Experimentally, Ta2O5 (Amm2) has a band gap of 4.0 eV (powder, diffuse reflectance). According to r²SCAN, orthorhombic tantalum oxide Ta2O5 (#65) (relaxed from P2/m) has a computed minimum direct energy gap of 3.277 eV.
According to HSE06@PBE, monoclinic Ga3P2N (#9) (uniaxial ε_[100] = +3%, ε⊥ = 0) has a computed minimum direct energy gap of 1.657 eV.
At the GW (G₀W₀@PBEsol) level, trigonal scandium yttrium nitride ScYN2 (#156) (at p = 3 GPa) shows a computed minimum direct energy gap of 2.994 eV.
In experiments on Mg3P2 (Ia-3), the band gap is 1.6 eV (approximate value). According to GGA-PBEsol, anti-bixbyite Mg3P2 has a computed minimum direct energy gap of 1.472 eV.
According to HSE, hexagonal gold iodide AuI (#186) has a computed minimum direct energy gap of 0.266 eV.
According to optB88-vdW, SbNbN2Cl2 (R3m) (+2.25% shear strain between [1-100] and [0001]) (remark: doubtful: the gap is so narrow that the bands may be crossed or inverted) has a computed minimum direct energy gap of 0.063 eV.
Measurements on BN (hexagonal (h-BN), P63/mmc) find a smallest direct gap of 6.4 eV (film, 300 K, photocurrent spectroscopy). According to GW (G₀W₀@PBE), hexagonal BN (#187) (-2.4% (0001) biaxial strain, out-of-plane dimension fixed) has a computed minimum direct energy gap of 6.372 eV.
According to HSE, a 2D sheet of lead selenide PbSe (isotropic in-plane strain of +2%) has a computed minimum direct energy gap of 1.819 eV.
Experiment gives WO3 (P21/c) at ambient pressure a smallest direct gap of 3.5 eV (direct optical gap, photoelectrochemical). At the vdW-DF-C09 level, tetragonal WO3 (#130) (at p = 4 GPa) shows a computed minimum direct energy gap of 1.220 eV.
According to r²SCAN, tetragonal In2Ba3O5F2 (#139) has a computed minimum direct energy gap of 3.349 eV.
According to mBJ, rhombohedral ZrLi2TeO6 (#146) has a computed minimum direct energy gap of 4.351 eV.
At the GGA-PBEsol level, a 2D sheet of Bi2Sb4Se3Te6 (isotropic in-plane strain of +2%) shows a computed minimum direct energy gap of 0.686 eV.